DFT results

| Formula | Space group | experiment | Functional | Volume [Å3/atom] |
|---|---|---|---|---|
| BaHo2ZnO5 | Pnma | volume 13.85 Å³/atom (diffraction) | DFT (PBEsol) | 13.4 |